First-principles data

When cubic GaSb (+1.5% (110) biaxial strain) is calculated with LAK, the average volume per atom is 31.4 Å³ per atom.
When B1 AsSc (+1% (001) biaxial strain) is calculated with r²SCAN, the average volume per atom is 20.9 Å³ per atom. When unstrained AsSc (Fm-3m) is measured, the volume is 20.39 Å³/atom (diffraction).
We ran GGA-PBEsol on MgGeO3 (R-3c) and found that its average volume per atom is 10.8 Å³ per atom. As measured, MgGeO3 (C2/c) has a volume of 10.88 Å³/atom (293 K, diffraction).
When sphalerite (SZn) is calculated with GGA-PBE, the average volume per atom is 20.2 Å³ per atom. In the lab, it shows a volume of 19.84 Å³/atom (diffraction).
We ran GGA-PBEsol on GaHSnSr (P3m1) (uniaxially strained by +1.5% along [0001]) and found that its average volume per atom is 21.5 Å³ per atom. As measured, unstrained GaHSnSr (P3m1) has a volume of 22.59 Å³/atom (diffraction).
We ran GFN1-xTB (tight binding) on GeSiSn2 (P-4m2) (+3.6% (001) biaxial strain) and found that its average volume per atom is 28.6 Å³ per atom.
We ran Tersoff (force field) on zinc-blende AsGa (F-43m) (+3% (001) biaxial strain) and found that its average volume per atom is 23.4 Å³ per atom. Measurements on unstrained AsGa (F-43m) find a volume of 22.59 Å³/atom (diffraction).
We ran GGA-PBE on alpha-Sn (2 GPa) and found that its average volume per atom is 35.4 Å³ per atom. Measurements on Sn (Fd-3m) at ambient pressure find a volume of 34.19 Å³/atom (diffraction).
We ran GGA-PBEsol on wurtzite TeZn (P6_3mc) (-3.6% (0001) biaxial strain) and found that its average volume per atom is 26.5 Å³ per atom. As measured, unstrained TeZn (P63mc) has a volume of 27.59 Å³/atom (diffraction).
When OsO2 (P42/mnm) (at 5 GPa) is calculated with PET-OMAD-S (machine-learned potential), the average volume per atom is 10.3 Å³ per atom. Experiment gives OsO2 (P42/mnm) at ambient pressure a volume of 10.75 Å³/atom (diffraction).
When Zr2N2S (P-3m1) (+3% biaxial strain in the (0001) plane) is calculated with GGA-PBEsol, the average volume per atom is 14.7 Å³ per atom. In the lab, unstrained Zr2N2S (P-3m1) shows a volume of 14.43 Å³/atom (diffraction).
When C2HfSi (P-4m2) is calculated with GGA-PBEsol, the average volume per atom is 12.9 Å³ per atom.
We ran optB88-vdW on beta-AgI and found that its average volume per atom is 37.0 Å³ per atom. In experiments on it, the volume is 34.03 Å³/atom (diffraction).
When KLaS2 (R-3m) (+4.5% (0001) biaxial strain) is calculated with PET-OMAD-S (machine-learned potential), the average volume per atom is 29.6 Å³ per atom. Measurements on unstrained KLaS2 (R-3m) find a volume of 28.79 Å³/atom (300 K, diffraction).
We ran vdW-DF-C09 on L12 InPt3 and found that its average volume per atom is 16.1 Å³ per atom. Measurements on InPt3 (Pm-3m) find a volume of 15.86 Å³/atom (diffraction).
When AlIn3P4 (P-4m2) is calculated with GGA-PBE, the average volume per atom is 24.8 Å³ per atom.
When AsBeLi (P4/nmm) is calculated with PET-OMat-S (machine-learned potential), the average volume per atom is 14.5 Å³ per atom. Measurements on AsBeLi (P4/nmm) find a volume of 14.57 Å³/atom (diffraction).
We ran WC on HAlO2 (Pmn21) and found that its average volume per atom is 7.0 Å³ per atom. Experimentally, it has a volume of 7.05 Å³/atom (diffraction).
We ran PET-OMAD-S (machine-learned potential) on B6HfMg2 (R-3m) and found that its average volume per atom is 9.6 Å³ per atom.
We ran AM05 on rock-salt ScS (Fm-3m) and found that its average volume per atom is 17.0 Å³ per atom. Measurements on it find a volume of 17.23 Å³/atom (diffraction).
We ran PET-OMat-S (machine-learned potential) on InS2Tl-III and found that its average volume per atom is 24.8 Å³ per atom. Experiment gives InS2Tl (P63/mmc) a volume of 23.63 Å³/atom (diffraction).
We ran PET-MAD-S 1.6 (machine-learned potential) on AlIn2P2Sb (I-4m2) and found that its average volume per atom is 26.5 Å³ per atom.
We ran GGA-PBE on C2TaTi (P4/mmm) and found that its average volume per atom is 10.7 Å³ per atom.
We ran GGA-PBEsol on body-centered cubic Nb and found that its average volume per atom is 17.5 Å³ per atom. Experiment gives it a volume of 18.56 Å³/atom (diffraction).
We ran GGA-PBEsol on N4NbTi3 (P4/mmm) and found that its average volume per atom is 9.6 Å³ per atom.
We ran PET-OMAD-S (machine-learned potential) on Sc2AlN3 (I4/mmm) (+1.5% uniaxial strain along [001]) and found that its average volume per atom is 10.4 Å³ per atom.
When sphalerite-type CdTe (4 GPa) is calculated with r²SCAN, the average volume per atom is 32.3 Å³ per atom. When CdTe (F-43m) at ambient pressure is measured, the volume is 34.01 Å³/atom (diffraction).
When fluorite-type LuH2 (Fm-3m) (+2.25% biaxial strain in the (001) plane) is calculated with vdW-DF-cx, the average volume per atom is 10.5 Å³ per atom. When unstrained LuH2 (Fm-3m) is measured, the volume is 10.62 Å³/atom (diffraction).
We ran MACE-MPA-0 (machine-learned potential) on α′-Ag3In (Pm-3m) (-1% (001) biaxial strain) and found that its average volume per atom is 18.9 Å³ per atom. As measured, unstrained Ag3In (Pm-3m) has a volume of 17.79 Å³/atom (diffraction).
When GeSi (P-3m1) is calculated with GFN1-xTB (tight binding), the average volume per atom is 23.0 Å³ per atom.
We ran GGA-PBEsol on YNiSb (F-43m) (+3.6% biaxial strain in the (001) plane) and found that its average volume per atom is 21.7 Å³ per atom. As measured, unstrained YNiSb (F-43m) has a volume of 20.96 Å³/atom (diffraction).
When CsCl-type GaIr (Pm-3m) is calculated with BLYP, the average volume per atom is 15.2 Å³ per atom. In experiments on GaIr (Pm-3m), the volume is 13.55 Å³/atom (diffraction).